PET-OMat-S (machine-learned potential) gives BaAgSn3 (I4mm) a formation energy of -0.4 eV per atom.

PET-MAD-S 1.6 (machine-learned potential) gives TiNb2C2 (Immm) a formation energy of -0.8 eV per atom.

mBEEF predicts that Hf1 Hg1 O3 (R-3c, rhombohedral) has a mean electron effective mass of 0.40 electron masses.

PBEsol predicts that Cu1 Pt1 Sr1 Zn1 (R3m, rhombohedral) has a resistivity at 300 K of 13 μΩ cm.

PET-OMAD-S (machine-learned potential) predicts that AlB4P4Sb (I-4) has an elastic constant C44 of 104.0 GPa, a Poisson's ratio (Hill average) of 0.221, a Vickers hardness (empirical estimate) of 13.42 GPa, a longitudinal speed of sound in a polycrystal of 8.193 km/s, a transverse speed of sound in a polycrystal of 4.902 km/s and an elastic Debye temperature of 667.1 K.

vdW-DF2 gives ordered Ta0.5Nb3.5Al0.5Ga0.5Ge (P1, triclinic) a density of states within about 0.4 eV of the Fermi level of 0.778 states/eV per atom and an energy of mixing from Ta8AlGaGe2 and Nb8AlGaGe2 in the P422 structure of -0.723 meV/atom.

HSE06 predicts that Ba2 O6 Sn1 Zr1 (Fm-3m, cubic) has a calculated band gap of 5.9 eV. As measured, BaZr0.5Sn0.5O3 (alloy, Pm-3m) has a band gap of 4.2 eV (UV-vis diffuse reflectance at room temperature).

LDA predicts that RbInPH (P63mc) (remark: doubtful: it includes the strain energy of another functional's geometry) has a formation energy of -0.3 eV per atom.

HSE06 predicts that Co2 Fe3 (C2/m, monoclinic) (biaxial ε_∥ = -1.2%, (001) plane) has a net magnetic moment of 2.6 μB per atom.

r²SCAN predicts that S2 Sn1 Sr1 (P2_1/m, monoclinic) (remark: without LO-TO splitting) has a highest zone-center phonon frequency of 252 cm⁻¹.

PET-OMat-S (machine-learned potential) predicts that Cd6 S1 Se4 Te1 (Cm, monoclinic) has a volume of 30 Å³ per atom.

HSE06 gives LiIrTe2 (R-3m) (remark: without LO-TO splitting) a highest zone-center phonon frequency of 188 cm⁻¹.

rVV10 predicts that Hf2 S1 Se5 Zr1 (Cm, monoclinic) (biaxial ε_∥ = -2%, (001) plane) has a volume of 25 Å³ per atom.

HSE06 gives BaSrGa2Si2 (P4mm) a density of states within about 0.2 eV of the Fermi level of 0.315 states/eV per atom.

PET-MAD-S 1.6 (machine-learned potential) predicts that ordered In0.4Ga0.4Al0.2N (R3m, rhombohedral) has a bulk modulus of 168 GPa.

LDA predicts that 4H-Ge (P63/mmc) (-2.4% uniaxial strain along [11-20]) has an energy relative to the unstrained cell of 5.130 meV/atom and a uniaxial stress, positive in tension of -3.135 GPa.

HSE06 predicts that ordered Mg0.5Cd0.5Pb2SSe2 (Cm, monoclinic) (remark: doubtful: it includes the strain energy of another functional's geometry) has an energy of mixing from MgPb2SSe2 and CdPb2SSe2 in the Cmc21 structure of 0.243 meV/atom.

LDA predicts that Sr2MnO3 (Immm) (-1% uniaxial strain along [010]) has a density of states within about 0.2 eV of the Fermi level of 0.200 states/eV per atom, a spin polarisation near the Fermi level of -24.88 % and a largest spin moment on one atom of 3.022 μB.

PET-OMAD-S (machine-learned potential) gives Al2 B6 N5 P3 (P3m1, trigonal) a bulk modulus of 206 GPa.

MACE-MPA-0 (machine-learned potential) gives ScAuO3 (Cmmm) a formation energy of -1.9 eV per atom.

r²SCAN gives Ge2 Si1 (Pnnm, orthorhombic) (remark: without LO-TO splitting) a highest zone-center phonon frequency of 327 cm⁻¹.

PBEsol gives K1 Nb1 S3 (Amm2, orthorhombic) a volume of 23 Å³ per atom.

r²SCAN gives Y4PdZn (P4/mmm) a calculated band gap of 0.0 eV.

r²SCAN predicts that ordered Ti2Mg0.75Cd0.25 (C2/m, monoclinic) has a bulk modulus of 82 GPa.

PET-OMat-S (machine-learned potential) predicts that Bi1 Se2 (Ibam, orthorhombic) (remark: doubtful) has a volume of 29 Å³ per atom.

r²SCAN predicts that Cd4 Hg1 Se6 Zn1 (Cm, monoclinic) has a volume of 28 Å³ per atom.

HSE06 gives Cu1 Ni1 W2 (Pmm2, orthorhombic) a density of states within about 0.2 eV of the Fermi level of 0.410 states/eV per atom and a mean Fermi velocity of 5.080 10⁵ m/s.

vdW-DF gives fluorite-type PtSn2 (remark: doubtful) a density of states within about 0.4 eV of the Fermi level of 0.440 states/eV per atom.

rVV10 predicts that P2 W1 (Cmc2_1, orthorhombic) (shear strain of +4.5% between the [010] and [100] directions) has a density of states within about 0.2 eV of the Fermi level of 0.183 states/eV per atom.

HISS gives ordered Al2S2Te0.5Se0.5 (Cm, monoclinic) a calculated band gap of 1.9 eV.

HSE12 predicts that Ca2 Ga1 Pt2 (Immm, orthorhombic) has a calculated band gap of 0.0 eV.

r²SCAN gives Re3 Ti5 (P4/mmm, tetragonal) a density of states within about 0.2 eV of the Fermi level of 1.153 states/eV per atom.